Simulation summary

[HISS] K2AlH5 (P4/mmm) (remark: without LO-TO splitting): highest Γ-point phonon frequency = 1558 cm⁻¹
[r²SCAN] Cu2GaPSe4 (I-42m), with the lattice vectors of Cu2GaAsSe4: average nearest-neighbor distance = 2.445 Å, average distance from the P site to its 4 nearest neighbors = 2.567 Å
[HSE] MgO2 (Immm): ρ_calc = 3.295 g cm⁻³, average nearest-neighbor distance = 1.676 Å, cell parameter a = 3.441 Å, lattice parameter b = 3.864 Å, lattice parameter c = 4.269 Å, average distance from the Mg site to its 8 nearest neighbors = 2.177 Å; vs experiment: MgO2 (Pa-3): density 3.3 g/cm³
[GGA-PBEsol] Sr2CdBi2 (Cmc2_1): modulus of rigidity (Hill average) = 16.17 GPa, VRH-averaged elastic modulus E = 40.92 GPa, isotropic Poisson ratio (VRH) = 0.265, polycrystalline longitudinal sound velocity = 2.715 km s⁻¹, polycrystalline transverse sound velocity = 1.535 km s⁻¹, θD^el = 156.7 K
[r²SCAN] Ba2SrBr6 (P-62m): formation enthalpy = -2.6 eV atom⁻¹
[GGA-PBEsol] AgF2 (P2_1/c), +1% (001) biaxial strain, out-of-plane dimension fixed (remark: without LO-TO splitting): highest Γ-point phonon frequency = 461 cm⁻¹
[LAK] TlInSe2 (R3m): formation enthalpy = -0.7 eV atom⁻¹
[r²SCAN] Co2Ni3Ru3 (Immm) (remark: doubtful: two programs disagree under PBEsol): CoNi3–CoRu3 mixing energy (P4/mmm endmembers as reference) = 42.84 meV/atom
[HSE] CsLiZnO2 (I-4m2): calculated VBM–CBM gap = 4.1 eV
[r²SCAN] Cd4HgSeTe4 (R3m): CBM effective mass = 0.05 m_0
[rVV10] ZrW3S7Se (P3m1): cell volume per atom = 20 Å3/atom
[HSE] MoHfTaC3 (Imm2): average DOS within approximately ±0.2 eV of the Fermi level = 0.315 states/eV per atom
[HSE] CaSnO3 (Imma): cell volume per atom = 12 Å3/atom; vs experiment: CaSnO3 (Pm-3m): volume 10.97 Å³/atom (diffraction)
[HSE] NiIn2 (Fm-3m): average DOS within approximately ±0.2 eV of the Fermi level = 0.348 states/eV per atom, average Fermi velocity = 12.44 10⁵ m/s, modulus of rigidity (Hill average) = 38.35 GPa, VRH-averaged elastic modulus E = 100.7 GPa, C11 = 150.1 GPa, C12 = 59.60 GPa
[GGA-PBEsol] ordered Mg0.2Cd0.4Hg0.4Te (Imm2): min. optical phonon freq. at Γ (imag. as negative) = 21.33 cm⁻¹
[mBEEF] Ti2NbAl3 (P-3m1): formation enthalpy = -0.3 eV atom⁻¹
[r²SCAN+D3(BJ)] Sb2S2Se (R-3m), under biaxial strain of -0.75% in the (0001) plane: min. optical phonon freq. at Γ (imag. as negative) = 54.98 cm⁻¹
[r²SCAN] CuBaF3 (Pm-3m): formation enthalpy = -2.8 eV atom⁻¹
[HSE] Al5P3BiSb (R3m): calculated lowest direct bandgap = 0.560 eV
[r²SCAN] InGaN2 (R3m), -1% biaxial strain in the (0001) plane: strain perpendicular to the (0001) plane = 0.541 %
[Hartree-Fock] Cu2AlBSe4 (I-4) (remark: doubtful: it relaxed to a cell whose proportions differ from the given one's by over 8%): cell volume per atom = 22 Å3/atom
[GGA-PBEsol] ScMo2B6 (P6/mmm): cell volume per atom = 9 Å3/atom
[r²SCAN] Sn2PbSi (I-42d): cell parameter a = 6.393 Å, lattice parameter c = 12.63 Å, ρ_calc = 6.083 g cm⁻³, average nearest-neighbor distance = 2.694 Å, mean separation ⟨d⟩ between silicon and its 4 closest neighbors = 2.624 Å
[r²SCAN+rVV10] ordered Sn0.4Ge0.3Si0.3 (Imm2): average DOS within approximately ±0.2 eV of the Fermi level = 0.031 states/eV per atom
[GAM] alpha-quartz SiO2 (P3221), +0.5% uniaxial strain along [0001]: cell volume per atom = 13 Å3/atom; vs experiment: unstrained SiO2 (P3221): volume 12.56 Å³/atom (298 K, diffraction)
[PET-MAD-S 1.6 (machine-learned potential)] chalcopyrite CdSiAs2, under biaxial strain of +2% in the (100) plane: min. optical phonon freq. at Γ (imag. as negative) = 55.20 cm⁻¹
[PBEsol+DMFT] VAu (P4/nmm), at p = 16 GPa: largest long-lived d-shell local moment in the paramagnetic state = 0.589 μB, largest instantaneous d-electron local moment = 1.985 μB, quasiparticle mass renormalisation = 1.575
[HSE06+D3(BJ)] MgPb2I6 (C2/m), -3% [010] uniaxial strain: min. optical phonon freq. at Γ (imag. as negative) = 12.17 cm⁻¹
[BEEF-vdW] Sc4In2AlN7 (R3m): CBM effective mass = 0.50 m_0
[rVV10] PbO (Pnma), under biaxial strain of -2% in the (100) plane: min. optical phonon freq. at Γ (imag. as negative) = 12.87 cm⁻¹
[PET-MAD-S 1.6 (machine-learned potential)] PdIn (Pm-3m), under biaxial strain of -2% in the (111) plane (remark: without LO-TO splitting): highest Γ-point phonon frequency = 153 cm⁻¹
[r²SCAN+SOC] Sc2Zr2CoNiZn2 (I4mm), at p = 8 GPa: cell volume per atom = 16 Å3/atom